Computed values

PBEsol run on Fe4Co3Ni (space group No. 123) finished: density of states within about 0.2 eV of the Fermi level = 1.055 states/eV per atom, spin polarisation near the Fermi level = -70.49 %, largest spin moment on one atom = 2.779 μB
PBE run on TaVO5 (space group Pm), at 20 GPa finished: hole mass (harmonic mean over directions) = 1.824 m_e
PET-OMat-S+D3(BJ) (machine-learned potential) run on ZrSi2O6 (space group No. 21), at 1.5 GPa finished: volume = 17 Å³ per atom
PBEsol run on PtZnSeTe (space group P4/mmm) finished: calculated band gap = 0.0 eV
PBE run on La2O3 (space group P6/mmm), started as P321 finished: energy relative to the P-3m1 structure = 209.0 meV/atom
PBE run on rhombohedral BiFeO3, +1% biaxial strain in the (0001) plane finished: volume = 13 Å³ per atom [experimental value: unstrained BiFeO3 (R3c): volume 12.46 Å³/atom (298 K, diffraction)]
PBE run on TiMn2 (space group P63/mmc), +1.2% biaxial strain in the (0001) plane finished: strain normal to the (0001) plane = -1.127 %
PW91 run on GaBP2 (space group No. 160) finished: mean electron effective mass = 0.38 electron masses
Stillinger-Weber (force field) run on Zn5SeTe4 (space group No. 44), +2.25% biaxial strain in the (001) plane finished: volume = 28 Å³ per atom
PBEsol0 run on cubic SrSnO3 (space group No. 221), at 8 GPa finished: calculated band gap = 4.0 eV [experimental value: SrSnO3 (Pnma) at ambient pressure: band gap 4.16 eV]
PET-OMAD-S (machine-learned potential) run on HfSnGe4Si2O16 (space group Cm), -1% biaxial strain in the (100) plane finished: energy relative to the unstrained cell = 3.047 meV/atom, mean in-plane stress, positive in tension = -5.132 GPa
r²SCAN run on WMoS6 (space group No. 123) finished: volume = 25 Å³ per atom
PBE run on Ta5NbN6 (space group Imm2), -0.8% biaxial strain in the (001) plane finished: volume = 11 Å³ per atom
LDA run on Pb2ZrTiO4S2 (space group No. 107) finished: volume = 17 Å³ per atom
PBE run on CrTiN2 (space group No. 123), -1% uniaxial strain along [001] finished: net magnetic moment = 0.6 μB per atom
r²SCAN run on Rb2PbCl6 (space group No. 225) finished: calculated smallest direct gap = 1.619 eV